Calculated properties

compound; symmetry; functional; result; lab value
TlMn2SbCl8; C2/m; r2SCAN+U+rVV10; distance to the next valence band of its spin 0.08 eV; -
C5H6ClN3O2; P-1; r2SCAN+rVV10; "gap slope with pressure -85.3 meV/GPa; calculated gap slope with log volume 1.25 eV; calculated least direct gap slope with log volume 1.25 eV; hydrostatic bulk modulus 14.7 GPa"; -
HfCrAs; P-62m; r2SCAN; "sizes of spin moments (with spin-orbit coupling, Hf) 0.22 μB; sizes of spin moments (with spin-orbit coupling, Cr) 2.70 μB; net spin moment (with spin-orbit coupling) 2.51 μB per formula unit"; -
orthorhombic perovskite NaZnF3; -; r2SCAN shifted to the HSE06 gap; "refractive index at long wavelengths 1.44; electronic permittivity 2.07; refractive index at 589 nm 1.45; birefringence at long wavelengths 0.001; birefringence at 589 nm 0.001; Abbe number 91"; refractive index = 1.44 (powder, at 589 nm, grain immersion in white light)
Ag2CdBr2Cl2; Pmn21; r2SCAN+rVV10; "field gradient Vzz (Ag) -5.73 ×10²¹ V/m²; field gradient's asymmetry (Ag) 0.96; field gradient Vzz (Cd) -2.75 ×10²¹ V/m²; field gradient's asymmetry (Cd) 0.27; field gradient Vzz (Cl) -8.69 ×10²¹ V/m²; field gradient's asymmetry (Cl) 0.51"; -
Zr2NiRu; P4/mmm; r2SCAN; "unscreened plasma energy of free electrons 3.41 eV; lowest plasmon 13.53 eV; sunlight absorbed by an opaque piece 44 %; daylight through a 10 nm film 26 %; width of hyperbolic range 0.00 eV; mean interband ε2 from 800 to 2500 nm 41"; -
Pd2CuGe4; R-3m; r2SCAN; "interband ε2 (0.5 eV) 86; interband ε2 (0.75 eV) 58; interband ε2 (1 eV) 51; interband ε2 (1.25 eV) 35; interband ε2 (1.5 eV) 24; interband ε2 (2 eV) 21"; -
ZrTaNbIr; F-43m; r2SCAN; volume 17.4 Å³/atom; -
Na2ThPuF8; I-4m2; r2SCAN; calculated band gap 0.00 eV; -
Sr3Pt8In; R3m; r2SCAN; "mean Bader basin volume (Sr) 16.2 Å³; mean Bader basin volume (Pt) 20.6 Å³; mean Bader basin volume (In) 19.0 Å³"; -
AcSAt; R-3m; r2SCAN+rVV10; mean electron effective mass 1.20 m_e; -
C7H9N2O4P; P-1; r2SCAN+rVV10; "hole mass (at 19° from b) 3.0 m_e; hole mass (at 10° from a) 11 m_e; hole mass (at 8° from the normal to the ab plane) 17 m_e"; -
Cs3KTc2O8; C2/m; r2SCAN shifted to the HSE06 gap; "calculated onset above band gap 0.09 eV; onset of direct absorption at 10 per μm 1.91 eV; direct absorption at 589 nm 0.061 per μm; efficiency of an ideal solar cell 0.5 μm thick by direct absorption 13.9 %"; -
MnFeAlS4; P4122; r2SCAN; "field gradient Vzz (Al) -0.28 ×10²¹ V/m²; field gradient's asymmetry (Al) 0.15; quadrupole coupling size (Al) 1.00 MHz; highest NQR line (Al) 0.300 MHz"; -
Sc6In5Sn; Immm; r2SCAN; "electrons per atom (filled shells, Sn 5s) 1.4; band centre from the Fermi level (filled shells, Sn 5s) -7.89 eV; electrons per atom (filled shells, Sn 5p) 3.0; band centre from the Fermi level (filled shells, Sn 5p) -2.94 eV"; -
LaNiCu2Zn; Imm2; r2SCAN; "width of hyperbolic range 0.00 eV; mean interband ε2 from 800 to 2500 nm 45"; -
BePH; C2/m; r2SCAN+rVV10 shifted to the HSE06 gap; "calculated onset above band gap 0.07 eV; onset of direct absorption at 10 per μm 4.02 eV; direct absorption at 589 nm 0.00 per μm; efficiency of an ideal solar cell 0.5 μm thick by direct absorption 15.1 %"; -
NiAuSe4; P2/m; r2SCAN; mean spins with what they induce (Ni) 1 μB; -
YScNi2Zn; Imm2; r2SCAN; "absorption of a small sphere in water (400 to 700 nm) 16 μm²/μm³; absorption of a small sphere in water (700 to 1350 nm) 5.7 μm²/μm³"; -
Ca3PtZn8; R-3m; r2SCAN; states at the Fermi level 0.41 per eV per atom; -
Zn7Ga5; C2/m; r2SCAN; "elastic constant (C44) 9.9 GPa; elastic constant (C55) 29.3 GPa; elastic constant (C66) 12.3 GPa; elastic constant (C15) 3.4 GPa; elastic constant (C25) -1.0 GPa; elastic constant (C35) 1.9 GPa"; -
Mg3Co2O7; Cmc21; r2SCAN+U; "electron density of states mass 1.3 m_e; effective density of conduction states at 300 K 3.7e+19 per cm³; distance to the next conduction band of its spin 0.13 eV; distance to the conduction bottom of the other spin 0.82 eV; hole mass 5.6 m_e; hole density of states mass 6.1 m_e"; -
Ba2PuO2(AsO4)2; C2/m; r2SCAN+U; "calculated least direct gap 2.25 eV; calculated band gap with spin-orbit coupling 2.03 eV"; -
CaTaB4; P6/mmm; r2SCAN; calculated band gap 0.00 eV; -